First-principles data

NaLiGeS3 (Cc) | HSE06 | calculated bandgap 3.8 eV
CsBaBi (P63/mmc) | PBEsol, Reuss's bound at 300 K | Reuss lower bound on the bulk modulus at T = 300 K from GGA-PBEsol 18.8 GPa
half-Heusler LiZnSb | HSE06 | calculated Eg^dir 1.59 eV
NaBeH3 (Pna21) | HSE06 | calculated Eg^dir 6.44 eV
ScZrTi2N5 (Cm) | r2SCAN | heat of formation -1.8 eV per atom
ordered Na0.5Li0.5O2 (C2) | r2SCAN | heat of formation -0.9 eV per atom
ScCrO4 (I41/amd), bands: r2scan | constrained RPA (on r2SCAN's bands without spin) | cRPA Hubbard U for the frontier d bands 3.2 eV | cRPA Hund's coupling J for the frontier d bands 0.37 eV | cRPA U/W ratio of the frontier d bands 2.71 | interionic electron-transfer cost normalised to the hopping-induced spread of the orbitals 3.33
TaWB4 (P63mc) | r2SCAN | modulus of rigidity 241.7 GPa | Young's modulus of elasticity 578 GPa
Mg4NiS5 (R-3m) | r2SCAN+rVV10 | heat of formation -1.4 eV per atom
KCrSn2O6 (P2/m) | PET-OMat, harmonic (on a structure that the potential relaxed and DFT didn't) | lowest zone-center optical phonon frequency (MLIP, imaginary shown as negative) 78 cm⁻¹ | highest Γ-point phonon frequency without LO-TO splitting (machine-learning potential) 664 cm⁻¹ | lowest phonon frequency at cell-doubling wavevectors from a machine-learning potential (negative if imaginary) 22 cm⁻¹ | frequency of the most unstable phonon mode with a machine-learned interatomic potential (negative, or 0 if all modes are stable) 0 cm⁻¹ | highest phonon frequency from a machine-learned interatomic potential 666 cm⁻¹ | MLIP-predicted mean phonon wavenumber 341 cm⁻¹
Pt2SnS6 (P-31m) | r2SCAN+rVV10 | average volume per atom 21 Å³ per atom
Na7Re2N7 (P-1), spin polarisation off | r2SCAN | ρ_calc 3.69 g/cm^3 | cohesive energy of the solid 3.86 eV per atom
ZrGeP (P4/nmm) | r2SCAN | heat of formation -0.9 eV per atom
brannerite-type ZnV2O6 (C2/m) | r2SCAN+U | ρ_calc 4.37 g/cm^3 | E_compound − E_competing phases 1 meV/atom; vs expt.: ZnV2O6 (C2): density 4.38 g/cm³ (single crystal, X-ray density)
ordered Na0.2Li0.8F (C2/m) | r2SCAN | magnetic moment 0.0 Bohr magnetons per atom
Li2MnO2F (C2/m) | r2SCAN+U | average volume per atom 9 Å³ per atom
Li2Lu2CdTe5 (P3m1) | HSE06 | magnetic moment 0.0 Bohr magnetons per atom
MgCu2-type YPt2 | PBE | magnetic moment 0.0 Bohr magnetons per atom
gamma-CrO(OH) (Cmc21) | r2SCAN+U+rVV10 | average volume per atom 9 Å³ per atom; vs expt.: CrO(OH) (Pmn21): volume 7.82 Å³/atom (diffraction)
K3SnSb3 (Cm) | r2SCAN+rVV10 | average volume per atom 37 Å³ per atom
Li18Ge4O17 (I-4) | HSE06 | calculated bandgap 6.0 eV
Mn4RhSb4 (P63/mmc) | r2SCAN | largest site-resolved magnetic moment 4.08 μB | magnetisation μ0M 1.00 T | spin polarization ratio at the Fermi energy (absolute value) 8 % | ferromagnetic stabilization energy relative to the lowest competing magnetic order 69 meV per magnetic atom
Sr2VMoO6 (I4/m) | a study of an altermagnet's splitting in HSE06 (with r2SCAN+U's k-mesh correction) (remark: from a coarse k-mesh) | HSE06 mean altermagnetic band splitting 0.113 eV
ordered Cs0.5Li0.5F (P4/nmm) | r2SCAN+rVV10 | average volume per atom 16 Å³ per atom; vs expt.: Cs0.5Li0.5F (C2/c): volume 17.88 Å³/atom (diffraction)
Rb3Mn4Fe2Sb6 (C2/m) | r2SCAN | largest site-resolved magnetic moment 4.10 μB | magnetisation μ0M 0.00 T | spin polarization ratio at the Fermi energy (absolute value) 0.0 % | ferromagnetic stabilization energy relative to the lowest competing magnetic order -209.6 meV per magnetic atom
KCuF5 (P4/nmm) | r2SCAN | average volume per atom 17 Å³ per atom
PbMg2I6 (P-31m) | HSE06+D3 | calculated bandgap 3.5 eV
TlMn2Te2 (I4/mmm) | r2SCAN | magnetic moment 0.0 Bohr magnetons per atom
Ni3Al (Fm-3m) | r2SCAN | magnetic moment 0.0 Bohr magnetons per atom; vs expt.: Ni3Al (Pm-3m): saturation moment per atom 0.0563 μB (magnetization measurement)
Fe5O8 (F-43m) | r2SCAN+U | largest site-resolved magnetic moment 3.83 μB | magnetisation μ0M 1.11 T | spin polarization ratio at the Fermi energy (absolute value) 100 % | ferromagnetic stabilization energy relative to the lowest competing magnetic order -128 meV per magnetic atom
LiMgNi2H6 (R-3m) | the learned potential PET-OMATPES, at its own relaxed structure and not DFT's | equilibrium volume predicted by a machine-learned interatomic potential 6.99 Å³ per atom | formation energy (MLIP relaxation, no DFT) -0.272 eV per atom | energy above hull after MLIP-only relaxation -16 meV/atom
SrThO3 (R3c) | r2SCAN | magnetic moment 0.0 Bohr magnetons per atom